Calculated properties

1. tetrataenite (NiFe): DFT (LDA) enthalpy of formation -0.04 eV atom⁻¹
2. BiIn2SbTe6 in Cm, two-dimensional (2D) nanosheet, 1 ML: r2SCAN+rVV10 (remark: doubtful: it includes the strain energy of another functional's geometry) enthalpy of formation -0.23 eV atom⁻¹
3. ZrWN2 in P-6: rSCAN (remark: doubtful: it includes the strain energy of another functional's geometry) enthalpy of formation -1.19 eV atom⁻¹
4. WSSe in R3m, two-dimensional (2D) nanosheet, 1 ML: SCAN (remark: doubtful: it includes the strain energy of another functional's geometry) enthalpy of formation -0.66 eV atom⁻¹
5. rock-salt niobium carbide in Fm-3m: DFT-PBE enthalpy of formation -0.61 eV atom⁻¹ [measured: formation enthalpy = -33 kcal/mol (NaCl type, 298 K)]
6. Pt2Bi3Sb in R-3: DFT-r2SCAN (remark: doubtful: it includes the strain energy of another functional's geometry) enthalpy of formation -0.31 eV atom⁻¹
7. 6R-calcium disilicide: PET-OMat-S (machine-learned potential) enthalpy of formation -0.37 eV atom⁻¹ [measured: formation enthalpy = -151 kJ/mol (C12, 298 K)]
8. Cd6SeTe5 in Cm: DFT-r2SCAN (remark: doubtful: it includes the strain energy of another functional's geometry) enthalpy of formation -0.58 eV atom⁻¹
9. LiCo2 in P63/mmc: DFT-PBE enthalpy of formation 0.15 eV atom⁻¹
10. alpha-quartz silica: DFT (LDA) enthalpy of formation -3.15 eV atom⁻¹ [measured: formation enthalpy = -910.9 kJ/mol, or -3.147 eV/atom (298 K, Kubaschewski thermochemical tables)]
11. Nb2HfO6 in P42/mnm: SevenNet-0 (machine-learned potential) enthalpy of formation -2.79 eV atom⁻¹
12. TiTa in Cmmm: optB88-vdW (remark: doubtful: it includes the strain energy of another functional's geometry) enthalpy of formation 0.06 eV atom⁻¹
13. Cu3Zn in R-3m: MACE-MPA-0 (machine-learned potential) enthalpy of formation -0.02 eV atom⁻¹ [measured: Cu3Zn (phase not stated): formation enthalpy = -30.1 kJ/mol, or -0.0781 eV/atom (298 K)]
14. TiMoTe4 in P-6m2: r2SCAN+rVV10 (remark: doubtful: it includes the strain energy of another functional's geometry) enthalpy of formation -0.49 eV atom⁻¹
15. Zn2AsBr in R3m, two-dimensional (2D) nanosheet, 1 ML: optB88-vdW (remark: doubtful: it includes the strain energy of another functional's geometry) enthalpy of formation -0.34 eV atom⁻¹
16. LaGaO3 in Imma: MACE-MPA-0 (machine-learned potential) enthalpy of formation -2.84 eV atom⁻¹